IrTe2 (P-3m1): theory against experiment

Bulk modulus. Calculations give 61 GPa with r2SCAN+D4, 63 GPa with r2SCAN+rVV10, 67 GPa with GGA-PBEsol and 52 GPa with r²SCAN. In the lab it is 126 GPa and 132 GPa.

Lattice constant a. Calculations give 3.939 Å with PBE+D3(BJ), 3.938 Å with r2SCAN+D3(BJ), 3.962 Å with rev-vdW-DF2, 3.937 Å with GGA-PBEsol, 3.975 Å with GGA-PBE and 4.016 Å with rVV10. In the lab it is 3.93 Å (CdI2 type) and 3.933 Å (shuangfengite).

Plasma energy. Calculations give 4.6 eV with PBEsol+SOC, 4.76 eV with r²SCAN, 4.99 eV with r2SCAN+D4, from the Fermi surface, 5.02 eV with r2SCAN+rVV10, 5.173 eV with GGA-PBEsol, 5.03 eV with r2SCAN, from the optical spectrum, 5.02 eV with r2SCAN+rVV10, from the Fermi surface, 5.282 eV with PBE+D3(BJ), 4.99 eV with rev-vdW-DF2, 4.69 eV with PBE, from the Fermi surface, 5.06 eV with r2SCAN, from the Fermi surface, 5.02 eV with r2SCAN+rVV10, from the optical spectrum and 4.747 eV with GGA-PBE. In the lab it is 4.84 eV (roughly, in the basal plane, at 300 K, by optical reflectance, on a single crystal).

Lattice constant c. Calculations give 5.29 Å with PBE+D3(BJ), 5.326 Å with GGA-PBEsol, 5.432 Å with rev-vdW-DF2, 5.565 Å with rVV10, 5.409 Å with r2SCAN+D3(BJ) and 5.509 Å with GGA-PBE. In the lab it is 5.393 Å (CdI2 type), 5.399 Å (300 K, synchrotron powder diffraction), 5.405 Å (powder) and 5.406 Å (single crystal, 300 K, single-crystal X-ray diffraction).

Density. Calculations give 10.13 g/cm³ with vdW-DF3-opt2, 9.547 g/cm³ with rVV10, 10.17 g/cm³ with r2SCAN+rVV10, 10.1 g/cm³ with optB86b-vdW, 10.39 g/cm³ with GGA-PBEsol, 10.23 g/cm³ with r2SCAN+D3(BJ), 9.88 g/cm³ with r²SCAN, 10.46 g/cm³ with PBE+D3(BJ), 10.08 g/cm³ with rev-vdW-DF2, 10.14 g/cm³ with r2SCAN+D4, 9.8 g/cm³ with optB88-vdW, 9.845 g/cm³ with GGA-PBE and 10.32 g/cm³ with vdW-DF-cx. Experiment gives 10.3 g/cm³ (X-ray density).